Calculations on RePd5Pb (P4/mmm) with v2-sregTM yield a calculated E_gap of 0.00 eV. With DFT (PBEsol), we obtain for Hf2Zr2C3O (R-3m) (at 10 GPa) a D(E) averaged from about 0.2 eV below to about 0.2 eV above E_F of 0.286 states/eV per atom. With DFT (r2SCAN), we obtain for tetragonal YAg₂Ga₂ (I4/mmm) (external pressure of 2.5 GPa) a dilatation ΔV/V of -2.553 %. With hybrid DFT (HSE06), we obtain for tetragonal Sr₂AlNbO₆ (strontium aluminum niobate) (P4/mmm) (P4/mmm ordering, 33% unlike pairs) a density ρ of 5.427 g/cm^3 and a mean NN distance of 2.080 Å. With DFT (r2SCAN), we obtain for orthorhombic Cu₂HgGeSe₃Te (Amm2) a calculated E_gap of 0.00 eV. Calculations on tetragonal CrPt₂In (P4/mmm) (-2.4% (001) biaxial strain) with DFT (r2SCAN) yield a unit-cell parameter a of 4.025 Å, a cell length c of 3.929 Å, a density ρ of 14.53 g/cm^3, a mean NN distance of 2.812 Å, a minimum first-shell coordination distance d_min of Cr of 2.812 Å and a maximum distance from Cr to its first-shell neighbors of 2.846 Å. With rev-vdW-DF2, we obtain for Ge3S4Te2 (P3m1) (-0.5% biaxial strain in the (0001) plane) a volume per atom of 22.1 A^3/atom. Experiment gives unstrained MgY (Pm-3m) a shear modulus of 26.8 GPa (Voigt average from measured stiffnesses), a C11 of 53.3 GPa and a C12 of 36.4 GPa. With DFT (PBEsol), we obtain for MgY (Pm-3m) (on the lattice of MgLa) a D(E) averaged from about 0.2 eV below to about 0.2 eV above E_F of 1.345 states/eV per atom, an average Fermi velocity of 2.906 10⁵ m/s, a G_H of 18.68 GPa, an isotropic Young's modulus in the Voigt–Reuss–Hill (VRH) scheme of 46.01 GPa, an elastic stiffness c11 of 38.99 GPa and an elastic stiffness c12 of 23.29 GPa. With DFT (PBEsol), we obtain for Co4Ga (I4/m) (-2.4% biaxial strain in the (001) plane) a lattice strain Δd/d_0 of the (001) planes of 3.079 %. With DFT (PBEsol), we obtain for orthorhombic PdSi₃ (Pmmn) (remark: doubtful) a D(E) averaged from about 0.2 eV below to about 0.2 eV above E_F of 0.291 states/eV per atom. Calculations on monoclinic Rb₃NaAu₂Sb₂ (Pm) (in the unit cell of K₃NaAu₂Sb₂) with hybrid DFT (HSE06) yield a calculated direct band gap of 1.450 eV. With DFT (PBEsol), we obtain for rhombohedral KRuBi₂O₆ (R3) a volume per atom of 15.0 A^3/atom. When unstrained Al (Fm-3m) is measured, the volume is 16.41 Å³/atom (diffraction). With r2SCAN+D3(BJ), we obtain for hcp aluminum (P6₃/mmc) (-0.8% [0001] uniaxial strain) (remark: doubtful: the k-mesh, or the interpolation on it, may be too coarse) a volume per atom of 15.5 A^3/atom. With DFT (PBEsol), we obtain for rhombohedral Ga₄BP₅ (R3m) a CBM effective mass of 0.24 mₑ. With DFT (r2SCAN), we obtain for monoclinic PtPd₂NiGe₄ (Pm) (+1.5% [001] uniaxial strain) a unit-cell parameter a of 5.631 Å, a b of 3.573 Å, a cell length c of 6.214 Å, a density ρ of 10.06 g/cm^3, a mean NN distance of 2.448 Å and a minimum first-shell coordination distance d_min of Ge of 2.418 Å. Calculations on trigonal ZrSi₄C₅ (P3m1) with HLE17 yield a CBM effective mass of 0.62 mₑ. With hybrid DFT (HSE06), we obtain for trigonal Ti₆In₂O (P3̄m1) (P3̄m1 before relaxation) a calculated E_gap of 0.00 eV. Calculations on rhombohedral HfZrVSe₆ (R3) with SCAN+rVV10 yield a magnetization M of 0.13 μB per atom. Experimentally, unstrained SrAg2Si2 (I4/mmm) has a volume of 20.11 Å³/atom (diffraction). Calculations on tetragonal SrAg₂Si₂ (I4/mmm) (-1% (001) biaxial strain) with DFT (PBEsol) yield a volume per atom of 19.3 A^3/atom. With DFT-LDA, we obtain for trigonal Hg₆S₄SeTe (P3m1) a calculated E_gap of 0.00 eV. Calculations on rhombohedral CaNi₄Sb₂ (R3̄m) with hybrid DFT (HSE06) yield a calculated E_gap of 0.00 eV. In the lab, unstrained K2TeBr6 (P21/c) shows an optical gap of 2.17 eV (optical). With evGW@r2SCAN, we obtain for cubic potassium hexabromotellurate (-1% [001] uniaxial strain) a calculated E_gap of 3.74 eV. With DFT (r2SCAN), we obtain for BeHg4Te5 (I-4) a unit-cell parameter a of 10.06 Å, a cell length c of 6.397 Å, a density ρ of 7.427 g/cm^3, a mean NN distance of 2.652 Å, a minimum first-shell coordination distance d_min of Te of 2.470 Å and a maximum distance from Te to its first-shell neighbors of 2.834 Å. With DFT (r2SCAN), we obtain for cubic V₆SnSi (Pm3̄) a volume per atom of 13.9 A^3/atom. With DFT (PBEsol), we obtain for hexagonal Hf₃RhFe₂Al₃ (P6̄2m) an elastic stiffness c33 of 181.1 GPa, an elastic stiffness c44 of 94.72 GPa, a ν_VRH of 0.343, a polycrystalline longitudinal sound velocity of 4.918 km/s, an aggregate shear-wave velocity V_S of 2.405 km/s and an elastic Debye temperature θ_D of 322.3 K. With DFT (PBEsol), we obtain for tetragonal CsRb₂ReO₄ (I4̄2m) a minimum optical phonon frequency ω_min at the Γ point (imaginary modes negative) of 52.76 cm-1. With hybrid DFT (HSE06), we obtain for FeRu4In5 (P4/mmm) a calculated E_gap of 0.00 eV. With HSE03, we obtain for orthorhombic Pd₃Al (Cmmm) (in the unit cell of Ni₃Al) (remark: doubtful) an average Fermi velocity of 6.232 10⁵ m/s. Calculations on rhombohedral Cd₃S₂Se (R3m) with N12 yield a bulk modulus of 55 GPa. With r2SCAN+D3(BJ), we obtain for monoclinic C₆H₂F₄ (tetrafluorobenzene) (P2₁/c) (external pressure of 8 GPa) a maximum distance from F to its first-shell neighbors of 1.337 Å and a dilatation ΔV/V of -22.96 %. Calculations on zinc-blende magnesium selenide with mTASK yield a median optical transition energy of 9.374 eV. Calculations on orthorhombic Ru₂AgCu₃ (Amm2) with rMS-RPBEl yield a D(E) averaged from about 0.2 eV below to about 0.2 eV above E_F of 1.123 states/eV per atom.